Compound & Space group & Case & Method & Remark & Calculated band gap [eV] & experiment \\
\hline
α-quartz germania & #152 & uniaxially strained by -1.6% along [1$\bar{1}$00] & HSE12s & - & 5.91 & unstrained GeO2 (hexagonal, quartz type, P3121): band gap = 6.6 eV \\
SrPtH2 & R-3m & on the lattice of BaPtH2 & SCAN+rVV10 & - & 1.82 & - \\
lead cadmium tin selenide PbCdSn$_{2}$Se$_{4}$ & #10 & under biaxial strain of -0.8% in the (001) plane & LDA & - & 0.00 & - \\
HZO & #31 & - & HSE06 & - & 4.62 & - \\
indium antimonate & #82 & - & DD-r2SCANH & - & 6.11 & - \\
B$_{2}$HfPbS$_{6}$ & #148 & - & r2SCAN & - & 1.63 & - \\
boron phosphide & #166 & - & HSE06 & - & 1.51 & BP (F-43m): band gap = 2.0 eV (298 K) \\
indium gallium aluminum arsenide In$_{2}$GaAlAs$_{4}$ & #82 & - & LDA & doubtful: the result may owe much to the strain of another method's geometry & 0.18 & - \\
barium strontium arsenide Ba$_{2}$SrAs$_{2}$ & #164 & under biaxial strain of -0.75% in the (0001) plane & HSE06 & - & 1.02 & - \\
BiO$_{2}$SY & #156 & - & LC-ωPBE & - & 7.83 & - \\
K2I3Br & C2/m & - & r2SCAN & - & 2.07 & - \\
As$_{3}$Cd$_{3}$S$_{2}$Sc$_{3}$Se & #8 & - & GW (G0W0 from r2SCAN) & - & 2.26 & - \\
AlAs$_{2}$B & #25 & under biaxial strain of -3% in the (001) plane & DD-RSH-CAM & - & 0.85 & - \\
Al$_{2}$PSb & #26 & 2 GPa & LDA & - & 0.79 & - \\
Cs2CaH2F2 & I4/mmm & at 4 GPa & HSE06 & - & 4.58 & - \\
MgMoCl6 & R-3 & - & optB88-vdW & - & 0.00 & - \\
calcium aluminum selenide Ca$_{2}$Al$_{2}$Se$_{5}$ & #164 & - & HSE06+D3 & - & 1.71 & - \\
TiGeO4 & I-4m2 & - & r2SCAN+D3(BJ)-ATM & - & 2.83 & - \\
magnesium vanadium iodide MgVI$_{4}$ & #166 & - & r2SCAN+D3(BJ) & - & 2.10 & - \\
CsZnInF6 & P312 & - & DSH & - & 11.18 & - \\
intermetallic HfZrPt$_{4}$Ni$_{2}$ & #139 & - & LAK & - & 0.00 & - \\
copper indium gallium sulfide Cu$_{2}$InGaS$_{4}$ & #121 & - & HSE06 & - & 1.43 & - \\
AuCd2Ga & R3m & - & PBEsol & - & 0.00 & - \\
strontium stannate & #12 & - & evGW0@r2SCAN & - & 4.27 & SrSnO3 (Pnma): band gap = 3.9 eV (powder, 295 K, UV-Vis-NIR reflectance) \\
potassium lithium iodide K$_{2}$Li$_{3}$I$_{5}$ & #12 & sheared by +1.8% between the [001] and [010] axes & HSE06 & - & 4.91 & - \\
AsGa$_{2}$In$_{2}$P$_{3}$ & #35 & - & HISS+SOC & - & 1.78 & - \\
intermetallic ReNi$_{8}$ & #139 & - & PBEsol & - & 0.00 & - \\
wolframite-type scandium niobate & - & - & HSE06 & - & 5.20 & band gap = 4.8 eV (monoclinic wolframite-type, powder, UV-vis diffuse reflectance) \\
chalcopyrite MgSiP2 & I-42d & - & r2SCAN+D3(BJ)-ATM & - & 1.58 & band gap = 2.34 eV (chalcopyrite, UV-vis-NIR transmittance) \\
intermetallic Sr$_{6}$Ir$_{3}$Zn$_{2}$Cd & #8 & - & HISS & - & 0.00 & - \\
lead germanide PbGe & #44 & - & optB88-vdW & - & 0.00 & - \\
intermetallic TiRhNi$_{2}$ & #139 & - & PBEsol & - & 0.00 & - \\